Computed values

Compound; Symmetry; Case; Method; Remark; Result; measured
B1 CaS; -; biaxial ε∥ = +0.8%, (111) plane; LDA; -; V/N 21.9 Å³/atom; unstrained CaS (Fm-3m): volume 23.03 Å³/atom (diffraction)
anatase TiO2; I41/amd, No. 141; -; LDA; -; softest optical mode frequency at q = 0 (negative if unstable) 151.4 cm^-1; -
MoWCSi; Pmm2, No. 25; -; PBEsol; without LO-TO splitting; highest Γ-point phonon frequency 570 cm^-1; -
hcp Hf; P63/mmc; -1% biaxial strain in the (0001) plane; PBEsol; -; perpendicular strain ε⊥ along the (0001) normal 0.701 %; -
hcp Mg; P63/mmc; -; PET-OMAD-S (machine-learned potential); -; V/N 22.4 Å³/atom; volume 23.24 Å³/atom (diffraction)
VTiSi2; P4/mmm, No. 123; -; PBEsol; -; "density of electronic states g(E) within roughly 0.2 eV on either side of the Fermi level 0.750 states/eV per atom; avg. Fermi velocity vF 2.819 10⁵ m/s; single-crystal elastic constant C11 171.7 GPa; single-crystal elastic constant C12 185.6 GPa; single-crystal elastic constant C13 46.20 GPa; single-crystal elastic constant C33 314.3 GPa"; -
HfTiCN; P3m1, No. 156; -; PBEsol; -; resistivity ρ at 300 K 33.0 micro-ohm cm; -
NaNGeO; R3m, No. 160; -; SCAN; -; hole conductivity effective mass (directional harmonic mean) 1.334 mₑ; -
Ta3ZrC4; Pmmm, No. 47; -; MS2; -; density of electronic states g(E) within roughly 0.2 eV on either side of the Fermi level 0.313 states/eV per atom; -
NiAs-type ScTe; -; -; PBE; -; "density of electronic states g(E) within roughly 0.2 eV on either side of the Fermi level 0.809 states/eV per atom; avg. Fermi velocity vF 3.086 10⁵ m/s"; -
AlBAs2; P-4m2; -; PBEsol; -; V/N 18.0 Å³/atom; -
3C-SiC; -; biaxial ε∥ = -2.4%, (001) plane; PBEsol; -; average electron effective mass 0.29 mₑ; unstrained SiC (zincblende, F-43m): electron mass 0.31 m_e